Computed values

DFT (LDA) predicts that Ag2HgGeS2Te2 in Fmm2 has a volume of 26.0 Å³/atom.
BEEF-vdW predicts that SnPb3Ge4 in P3m1 has a volume of 33.4 Å³/atom.
DFT-r2SCAN gives NiRhAl2 in Fm-3m a volume of 12.6 Å³/atom.
r2SCAN+rVV10 gives ZrSnS3Te in P3m1 a volume of 25.1 Å³/atom.
DFT (LDA) gives RbYS2 in R-3m a volume of 25.6 Å³/atom. In the lab, RbYS2 (R-3m) shows a volume of 26.95 Å³/atom (302 K, diffraction).
PET-OMat-S (machine-learned potential) predicts that Sr2ZnAl in R3m has a volume of 35.9 Å³/atom.
DFT (LDA) gives magnesium orthotitanate in P-3m1 a volume of 11.1 Å³/atom.
DFT-PBEsol gives Ni3In2Sb in P6/mmm a volume of 16.8 Å³/atom.